DFT results

| crystal | space group | case | functional | result | experiment |
|---|---|---|---|---|---|
| SrAu2SiSe4 | I222 | (010) surface, 19.3 Å film | PET-OMat-S (machine-learned potential) | surface energy 0.28 J/m² | - |
| Ge₂N₂S | No. 36 | - | LDA | formation energy -0.31 eV per atom | - |
| rock-salt CaO | Fm-3m | - | HSE06 | volume 13.8 Å³ per atom | volume = 13.95 Å³/atom (298 K, diffraction) |
| C₅HfTa₃W(1 1 0) slab | No. 107 | 6.7-Å-thick slab | r2SCAN | surface energy 1.53 J/m² | - |